trigonal potassium niobium oxide KNb8O14 in P-3m1; r2SCAN meta-GGA; volume 12.1 Å3/atom
monoclinic yttrium silver aluminum oxide Y23AgAl8O48 in Pm; r2SCAN meta-GGA; volume 13.1 Å3/atom
LaPr3Ga4O12 in Pm; r2SCAN meta-GGA; volume 11.8 Å3/atom
Sc2Te in C2/m; r2SCAN+rVV10; volume 26.2 Å3/atom
Cs2LiSbBr6 in Fm-3m; r2SCAN+rVV10; volume 33.2 Å3/atom
tetragonal barium iron hafnium oxide Ba4Fe2Hf2O11 in P4/mmm; r2SCAN meta-GGA; volume 14.5 Å3/atom
zircon-type AsO4Sc in I41/amd; r2SCAN0; volume 11.3 Å3/atom
V6MoSe14 in Cm; r2SCAN+D4; volume 20.6 Å3/atom
trigonal titanium cadmium boride Ti4Cd4B7 in P-3m1; r2SCAN meta-GGA; volume 12.2 Å3/atom
rhombohedral sodium scandium hafnium nitride NaSc6Hf2N9 in R3m; r2SCAN meta-GGA; volume 11.8 Å3/atom
monoclinic Ta3Ag2 intermetallic in C2/m; r2SCAN meta-GGA; volume 17.8 Å3/atom
trigonal C4Cl2Sc2Zr3 in P-3m1; r2SCAN meta-GGA; volume 15.5 Å3/atom
monoclinic lutetium scandium aluminum oxide LuScAl2O6 in P21/m; HSE06 hybrid DFT; volume 9.6 Å3/atom
NbCrSi in P-62m; r2SCAN meta-GGA; volume 14.7 Å3/atom
tetragonal mercury cadmium sulfide HgCdS2 in I-42d; r2SCAN+rVV10; volume 25.3 Å3/atom
monoclinic strontium tungsten oxide Sr3W2O9 in C2/c; HSE06 hybrid DFT; volume 13.0 Å3/atom
hexagonal strontium vanadium oxide Sr10V6O25 in P-6; r2SCAN+rVV10; volume 15.7 Å3/atom
ScIn3S6 in R3; DFT (PBEsol); volume 21.6 Å3/atom
orthorhombic yttrium thorium germanide YThGe2 in Cmcm; r2SCAN meta-GGA; volume 25.7 Å3/atom
BN in P63mc; r2SCAN+D4; volume 5.8 Å3/atom; vs measured: BN (F-43m): volume 5.91 Å³/atom (diffraction)
cubic copper aluminum telluride Cu24Al7Te in Pm-3m; r2SCAN meta-GGA; volume 12.4 Å3/atom
Ca4Ni4CrO3(PO4)(P2O7)3 in P1; r2SCAN+U; volume 11.5 Å3/atom
MnCoRhSb in P4/nmm; r2SCAN meta-GGA; volume 14.5 Å3/atom
monoclinic O7Si2Y2 in C2/m; r2SCAN+rVV10; volume 12.8 Å3/atom; vs measured: O7Si2Y2 (P21/m): volume 12.79 Å³/atom (diffraction)